ordered Mg₀.₇₅Zn₀.₂₅O in I4/mmm, +3.6% biaxial strain in the (001) plane by SCAN => calculated smallest direct gap 4.034 eV
antifluorite K₂Te, +2% biaxial strain in the (001) plane by DFT-PBEsol => calculated smallest direct gap 2.146 eV
InN₃ScY in P3m1 by mBJ => calculated smallest direct gap 2.854 eV
antifluorite Li₂Se, +2% biaxial strain in the (111) plane by GW (G0W0 from PBE) => calculated smallest direct gap 4.859 eV
ordered Ga₀.₅Al₀.₅N in R3m, -1% uniaxial strain along [1-100] by DFT-PBE => calculated smallest direct gap 2.487 eV
AlN, +0.5% biaxial strain in the (10-10) plane by HSE06+D3(BJ) => calculated smallest direct gap 5.497 eV; vs measured: unstrained AlN (adamantine, P63mc): band gap 6.2 eV (300 K)
HgO₂Sr in R3̄m by vdW-DF-C09 => calculated smallest direct gap 2.824 eV
GaNaTe₂ in I4̄2d, on the lattice of CuGaTe2 by PBEsol+D3(BJ) => calculated smallest direct gap 2.377 eV
T2-Al₂C₂Mg, -3% uniaxial strain along [11-20], other dimensions held by DFT (LDA) => calculated smallest direct gap 2.858 eV
cubic perovskite KO₃Ta, -3% uniaxial strain along [001] by HSE06@PBE => calculated smallest direct gap 4.545 eV; vs measured: unstrained KO3Ta (Pm-3m): smallest direct gap 4.35 eV (single crystal, spectroscopic ellipsometry)
Al₂InP₃ in I4̄m2, on the lattice of InAl2As3 by SCAN => calculated smallest direct gap 1.855 eV
Ga₂InN₃ in I4̄m2 by TASK => calculated smallest direct gap 1.596 eV
AlP in F4̄3m, on the lattice of AlAs by GW (G0W0 from PBE) => calculated smallest direct gap 3.200 eV; vs measured: unstrained AlP (zincblende, F-43m): smallest direct gap 3.62 eV (300 K, excitonic gap, photoluminescence)
B1 OSr by DFT-PBE => calculated smallest direct gap 3.432 eV; vs measured: smallest direct gap 5.79 eV (NaCl type, single crystal, 2 K, direct gap at X point)
antifluorite Rb2Se in Fm-3m by WC => calculated smallest direct gap 2.135 eV
AlSb in F-43m, -1.5% uniaxial strain along [001] by GW (G0W0 from PBE) => calculated smallest direct gap 2.312 eV; vs measured: unstrained AlSb (zincblende, F-43m): smallest direct gap 2.3 eV (295 K, critical point E0, electroreflectance)